Calculated properties

GGA-PBEsol run on Ca₂ZrPbO₆ [R3] finished: cell parameter a = 5.684 angstrom, c-axis lattice parameter = 14.53 angstrom, density ρ = 5.816 g/cm³, mean nearest-neighbour distance = 2.137 angstrom, mean separation ⟨d⟩ between calcium and its 6 closest neighbors = 2.376 angstrom
HSE06 run on V3SnO8 [P2], neutral V vacancy (site 2 of 3), 24-atom cell, from the pure elements (remark: doubtful: it includes the strain energy of another functional's geometry) finished: formation energy E_f = 7.74 eV
GGA-PBEsol run on In₂Ga₅As₆Sb [Imm2], neutral Ga_As (site 4 of 6), 28-atom cell, from the pure elements finished: formation energy E_f = 1.82 eV
GGA-PBEsol run on KBa₂BiO [C2/m] finished: average volume per atom = 30.4 Å^3/atom
HSE06 run on chalcopyrite AgAlS2 [I-42d], Hg substituting for Al, 1 in 8 (remark: doubtful: it includes the strain energy of another functional's geometry) finished: ΔE_sub = 4.16 eV
r2SCAN+D3(BJ) run on TiTe₂ [R3̄m], nanosheet, 4 layers finished: work function Φ = 4.96 eV [lab value: TiTe2 (1T-CdI2 type, P-3m1): work function 5.5 eV ((001) face, very-low-energy electron diffraction)]
r²SCAN run on L12 Au₃Cu, Ni_Au, 1 in 24 finished: density of states N(E) averaged over approximately E_F ± 0.4 eV = 0.295 states/eV per atom
TASK run on PtAg₂, (101̄1) thin film, about 11 Å thick ({511} on the underlying cubic axes) finished: calculated bandgap = 0.00 eV
r²SCAN run on SnPb5S3Te2Se [Cm] finished: average volume per atom = 29.7 Å^3/atom
GAM run on Na₃Cu₂SbO₆ [C2/m] (remark: not the ground state) finished: largest atomic spin magnetic moment = 0.532 μB
r²SCAN run on TiVS4 [I41md] (remark: doubtful: the cell and its end members may not have kept one structure) finished: mixing enthalpy with respect to P42/mnm TiS₂ and P42/mnm VS₂ = 20.12 meV per atom
TM run on BaZrP2 [R-3m], (11-20) surface, 3.9 Å film finished: calculated E_g (direct) = 1.164 eV
r²SCAN run on ordered Hf₄.₅Ti₀.₅In [P4/mmm], neutral Ti_In, 24-atom cell finished: density of states N(E) averaged over approximately E_F ± 0.4 eV = 1.107 states/eV per atom
r²SCAN run on Ba₂CN₂Br₂ [C2/m], (010) surface, 9.2 Å film finished: calculated E_g (direct) = 3.545 eV
r²SCAN run on Nb6W [C2/m] finished: density ρ = 9.974 g/cm³, mean nearest-neighbour distance = 2.807 angstrom, cell parameter a = 10.38 angstrom, lattice parameter b = 3.272 angstrom, c-axis lattice parameter = 7.345 angstrom, conventional-cell β = 98.22 deg
BEEF-vdW run on ThCuPO [P4/nmm], (100) surface, 5.8 Å film finished: work function Φ = 3.72 eV